{"compound": "RbCoO₂", "space_group": "I-42d, No. 122", "method": "r2SCAN+U", "maximum local moment m_max [μB]": 2.73, "μ0M [T]": 0.00, "FM stabilisation energy against the most favourable competing order [meV per magnetic atom]": -298.3}
{"compound": "V5Be2B4", "space_group": "Immm", "method": "DFT-r2SCAN", "maximum local moment m_max [μB]": 0.74, "μ0M [T]": 0.00, "modulus of the electron spin polarization P(EF) [%]": 0.0, "FM stabilisation energy against the most favourable competing order [meV per magnetic atom]": -9}
{"compound": "TcMnGa₂", "space_group": "Fm-3m, No. 225", "method": "DFT-r2SCAN", "maximum local moment m_max [μB]": 3.44, "μ0M [T]": 0.00, "modulus of the electron spin polarization P(EF) [%]": 0.0, "FM stabilisation energy against the most favourable competing order [meV per magnetic atom]": -13}
{"compound": "RbFeF₄", "space_group": "P-62m, No. 189", "method": "r2SCAN+U", "maximum local moment m_max [μB]": 4.00, "μ0M [T]": 0.00, "FM stabilisation energy against the most favourable competing order [meV per magnetic atom]": -74}
{"compound": "GdNiIr₄", "space_group": "Cmmm, No. 65", "method": "DFT-r2SCAN", "maximum local moment m_max [μB]": 7.02, "μ0M [T]": 0.40, "modulus of the electron spin polarization P(EF) [%]": 1}
{"compound": "CoF₃", "space_group": "P-1, No. 2", "method": "r2SCAN+U", "maximum local moment m_max [μB]": 3.12, "μ0M [T]": 0.00, "FM stabilisation energy against the most favourable competing order [meV per magnetic atom]": -148, "observed": "CoF3 (R-3c): ordered moment 4.4 μB (for Co, 4.2 K)"}
{"compound": "Co3Fe2F15", "space_group": "P-1", "method": "r2SCAN+U", "maximum local moment m_max [μB]": 4.05, "μ0M [T]": 0.00, "FM stabilisation energy against the most favourable competing order [meV per magnetic atom]": -160}
{"compound": "K₂UTcO₆", "space_group": "P4/mmm, No. 123", "method": "DFT-r2SCAN", "maximum local moment m_max [μB]": 1.45, "μ0M [T]": 0.01, "modulus of the electron spin polarization P(EF) [%]": 73, "FM stabilisation energy against the most favourable competing order [meV per magnetic atom]": -234}
{"compound": "CaY₃Mn₄Si₄", "space_group": "P4mm, No. 99", "method": "DFT-r2SCAN", "maximum local moment m_max [μB]": 3.62, "μ0M [T]": 0.00, "modulus of the electron spin polarization P(EF) [%]": 0.0, "FM stabilisation energy against the most favourable competing order [meV per magnetic atom]": -177}
{"compound": "K₂MnCl₄", "space_group": "I4/mmm, No. 139", "method": "r2SCAN+U+rVV10", "maximum local moment m_max [μB]": 4.43, "μ0M [T]": 0.00, "FM stabilisation energy against the most favourable competing order [meV per magnetic atom]": -38}
{"compound": "Y₃Mg₃Co₄", "space_group": "Cmmm, No. 65", "method": "DFT-r2SCAN", "maximum local moment m_max [μB]": 1.89, "μ0M [T]": 0.37, "modulus of the electron spin polarization P(EF) [%]": 23, "FM stabilisation energy against the most favourable competing order [meV per magnetic atom]": 2}
{"compound": "Ba₂Fe₂O₅", "space_group": "Pmna, No. 53", "method": "r2SCAN+rVV10", "maximum local moment m_max [μB]": 3.51, "μ0M [T]": 0.00, "FM stabilisation energy against the most favourable competing order [meV per magnetic atom]": -363, "observed": "BaFeO2.5 (monoclinic vacancy-ordered perovskite, P21/c): ordered moment 4.2 μB (for Fe, 300 K, neutron powder diffraction)"}